Computed values

Formula; Space group; Case; Functional; Remark; Result; measured
Ba1 Ra1 Se2; R-3m, No. 166; -; AK13; -; "one-third of the trace of the high-frequency dielectric tensor 4.147; directionally averaged long-wavelength refractive index 2.036; birefringence (ne − no) 0.001"; -
Ga2SiSe; I-42d; +1% biaxial strain in the (100) plane, other dimensions held; r2SCAN+D3(BJ); -; "one-third of the trace of the high-frequency dielectric tensor 11.18; directionally averaged long-wavelength refractive index 3.343"; -
H3 Li2 Rb1; I4/mmm, No. 139; -; r2SCAN+D3(BJ); -; "one-third of the trace of the high-frequency dielectric tensor 3.177; directionally averaged long-wavelength refractive index 1.782; birefringence (ne − no) -0.039"; -
I3 Rb2 Tl1; Immm, No. 71; -; PBEsol; -; "one-third of the trace of the high-frequency dielectric tensor 3.707; directionally averaged long-wavelength refractive index 1.925"; -
ordered BaZr0.5Ti0.5O3; Fm-3m, No. 225; -; r²SCAN; -; "one-third of the trace of the high-frequency dielectric tensor 5.129; directionally averaged long-wavelength refractive index 2.265; birefringence (ne − no) 0.000"; -
CsLiSnS2; C2/m; -; r2SCAN+D3(BJ)-ATM; -; "one-third of the trace of the high-frequency dielectric tensor 4.732; directionally averaged long-wavelength refractive index 2.175"; -
CsAgTe; P4/nmm; -; PBEsol; doubtful; "one-third of the trace of the high-frequency dielectric tensor 7.186; directionally averaged long-wavelength refractive index 2.681"; -
pyrochlore Lu2Ti2O7; -; at 1.5 GPa; r²SCAN; -; "one-third of the trace of the high-frequency dielectric tensor 5.473; directionally averaged long-wavelength refractive index 2.339; birefringence (ne − no) 0.000"; -
La2 Mg1 O6 Si1; R-3, No. 148; -; PBEsol; -; "one-third of the trace of the high-frequency dielectric tensor 4.742; directionally averaged long-wavelength refractive index 2.178; birefringence (ne − no) -0.022"; -
CdGa2Te4; P-42m; -; r²SCAN; doubtful; "one-third of the trace of the high-frequency dielectric tensor 8.672; directionally averaged long-wavelength refractive index 2.945"; CdGa2Te4 (I-4): refractive index 3 (spectroscopic ellipsometry)
InGaZnO4; R3m; +1.5% uniaxial strain along [1-100], other dimensions held; PBEsol; doubtful; "one-third of the trace of the high-frequency dielectric tensor 4.690; directionally averaged long-wavelength refractive index 2.166"; unstrained InGaZnO4 (phase not stated): electronic permittivity 3.6
Ba4Se3SI4; C2; -; PBEsol; doubtful; "one-third of the trace of the high-frequency dielectric tensor 4.844; directionally averaged long-wavelength refractive index 2.201"; -